{"formula": "YAuOS", "sg": "Cmme", "xc": "HSE06", "longest Y–neighbour distance in the first coordination sphere [Å]": 2.249}
{"formula": "Na2H4ScO4Cl", "sg": "P4/nmm, No. 129", "case": "at the lattice parameters of Na2H4AlO4Cl", "xc": "evGW0@r²SCAN", "computed energy band gap [eV]": 7.78}
{"formula": "Hf2Sn", "sg": "I4/mmm", "case": "-1.5% biaxial strain in the (001) plane", "xc": "HSE06", "remark": "doubtful: the average over energy may be far from the value at the Fermi level itself, and can even change the other way", "electronic density of states near the Fermi level (within about 0.2 eV) [states/eV per atom]": 0.280}
{"formula": "HfZrNb2Ga2", "sg": "P4/nmm, No. 129", "xc": "rMS-RPBEl", "remark": "doubtful: it includes the strain energy of another functional's geometry", "ΔE relative to the P4/mmm configuration [meV atom⁻¹]": 0.449}
{"formula": "GeSi12C", "sg": "R3m, No. 160", "case": "+0.5% (0001) biaxial strain", "xc": "PBEsol", "volume [A^3/atom]": 19.0}
{"formula": "CsCl-type uranium antimonide", "measured": "USb (Fm-3m): volume = 29.66 Å³/atom (diffraction)", "xc": "PET-OMat-S (machine-learned potential)", "volume [A^3/atom]": 25.9}
{"formula": "MgPtAu6", "sg": "I4/mmm", "xc": "r²SCAN+rVV10", "remark": "doubtful: it includes the strain energy of another functional's geometry", "heat of formation [eV per atom]": -0.24}
{"formula": "FeHg2Al3Ga3", "sg": "P-62m, No. 189", "xc": "MACE-MPA-0 (machine-learned potential)", "lowest q = 0 optical phonon frequency ν_opt (minus sign if imaginary) [cm^-1]": 38.56}
{"formula": "Cu2MnSiS3Se", "sg": "Cm, No. 8", "case": "pressurized to 2.5 GPa", "xc": "LDA", "computed energy band gap [eV]": 0.48}
{"formula": "K2LiYb3S6", "sg": "C2/m, No. 12", "xc": "r2SCAN", "remark": "doubtful", "lattice parameter a [Å]": 6.891, "b-axis lattice constant [Å]": 11.93}
{"formula": "Ta3Au5", "sg": "P4/mmm", "xc": "PBEsol", "heat of formation [eV per atom]": -0.01}
{"formula": "RuZr5N5", "sg": "C2/m, No. 12", "xc": "PET-OMAD-S (machine-learned potential)", "remark": "without LO-TO splitting", "highest optical phonon frequency at Γ [cm^-1]": 585}
{"formula": "Ni5AuIn2", "sg": "I4/mmm, No. 139", "xc": "r²SCAN-L", "net spin moment [μ_B/atom]": 0.08}
{"formula": "Fe6Al2N", "sg": "P4/mmm, No. 123", "xc": "HSE06", "largest local spin magnetic moment μ_spin [Bohr magnetons]": 2.798}
{"formula": "VMn4Mo5", "sg": "P4/mmm, No. 123", "xc": "PBEsol+SOC", "electronic density of states near the Fermi level (within about 0.2 eV) [states/eV per atom]": 1.278}
{"formula": "BaMg2Si2O7", "sg": "C2/c, No. 15", "case": "+4.5% (001) biaxial strain", "xc": "r2SCAN", "longest Mg–neighbour distance in the first coordination sphere [Å]": 2.667, "relative change in the (001) interplanar spacing [%]": -2.888}
{"formula": "Sb4SeS2", "sg": "R-3m, No. 166", "xc": "LDA", "isotropic shear modulus μ (Hill approximation) [GPa]": 28.33, "Young's modulus (Voigt–Reuss–Hill average) [GPa]": 71.83, "c11 [GPa]": 100.9, "c12 [GPa]": 37.57, "c13 [GPa]": 36.27, "c33 [GPa]": 58.99}
{"formula": "Cr2Mn", "sg": "C2/m, No. 12", "case": "-3% (010) biaxial strain", "xc": "PET-OMat-S (machine-learned potential)", "strain energy [meV atom⁻¹]": 24.96, "average in-plane normal stress (+ tensile, − compressive) [GPa]": -12.31}
{"formula": "Co2AgCu", "sg": "R-3m, No. 166", "case": "parallel spin alignment", "xc": "r2SCAN", "net spin moment [μ_B/atom]": 0.90}
{"formula": "PdAuCu3", "sg": "C2/c", "case": "+3% shear strain between [010] and [100]", "xc": "PBEsol", "electronic density of states near the Fermi level (within about 0.2 eV) [states/eV per atom]": 0.311, "strain energy [meV atom⁻¹]": 2.729, "shear stress σ_s [GPa]": 2.198}
{"formula": "Sc6RuS2", "sg": "P-62m, No. 189", "xc": "OFR2", "electronic density of states near the Fermi level (within about 0.2 eV) [states/eV per atom]": 0.911}
{"formula": "Ti6Ge2Ta", "sg": "P-62m", "xc": "WC", "volume [A^3/atom]": 16.6}
{"formula": "Cs4Au2BiP", "sg": "Amm2, No. 38", "xc": "PBEsol", "S-wave velocity of the polycrystalline material [km/s]": 0.883, "Debye temperature derived from elastic moduli [K]": 87.87}
{"formula": "TiCo5", "sg": "F-43m, No. 216", "case": "+1.5% (001) biaxial strain", "xc": "EAM (force field)", "strain energy [meV atom⁻¹]": 3.489, "average in-plane normal stress (+ tensile, − compressive) [GPa]": 2.925}
{"formula": "WV2C", "sg": "Cmcm, No. 63", "case": "+3% strain applied along the [100] axis", "xc": "AM05", "electronic density of states near the Fermi level (within about 0.2 eV) [states/eV per atom]": 0.489}
{"formula": "ZrTeFI", "sg": "R3m", "xc": "HSE06+D3(BJ)", "computed direct gap E_g,dir [eV]": 1.283, "directionally averaged hole effective mass (harmonic mean) [m₀]": 0.847}
{"formula": "ordered Mg0.5Cd0.5S", "sg": "P-4m2, No. 115", "xc": "HSE06", "crystal density [g/cm3]": 3.469, "mean distance to the closest neighbouring atom [Å]": 2.478, "lattice parameter a [Å]": 4.090, "lattice constant c [Å]": 5.746, "mean S-site bond distance (CN = 4) [Å]": 2.500}
{"formula": "aluminum monoselenide", "sg": "Pnnm, No. 58", "xc": "GW (G₀W₀@r²SCAN)", "computed energy band gap [eV]": 2.64}
{"formula": "NbFeAs", "sg": "P-62m, No. 189", "xc": "r2SCAN", "remark": "not the ground state; doubtful: it relaxed to a cell whose proportions differ from the given one's by over 8%", "c13 [GPa]": 151.7, "c33 [GPa]": 280.8, "c44 [GPa]": 107.2, "largest local spin magnetic moment μ_spin [Bohr magnetons]": 2.343, "Hill-averaged Poisson ratio": 0.314, "polycrystalline P-wave velocity [km/s]": 5.841}
{"formula": "Ga2Al2AsSb3", "sg": "C2", "xc": "HSEsol", "computed energy band gap [eV]": 1.23}
{"formula": "HfNbW2Si2", "sg": "Amm2, No. 38", "xc": "PBEsol", "computed energy band gap [eV]": 0.00}
{"formula": "TiVAl", "sg": "I4mm", "xc": "TM", "electronic density of states near the Fermi level (within about 0.2 eV) [states/eV per atom]": 1.034, "average electron speed at the Fermi level [10⁵ m/s]": 2.181, "spin polarization near E_F [%]": 15.71, "largest local spin magnetic moment μ_spin [Bohr magnetons]": 0.890}